Cs3CrF7 (P4/mbm): calculated and measured properties

### Lattice constant c
| source | value | notes |
|---|---|---|
| PBE+U | 6.266 Å | calculated |
| measured | 6.247 Å | diffraction |

### Volume
| source | value | notes |
|---|---|---|
| PBE+U | 21.3 Å³/atom | calculated |
| measured | 19.99 Å³/atom | diffraction |

### Lattice constant a
| source | value | notes |
|---|---|---|
| PBE+U | 8.647 Å | calculated |
| measured | 8.39 Å | K3SiF7 type |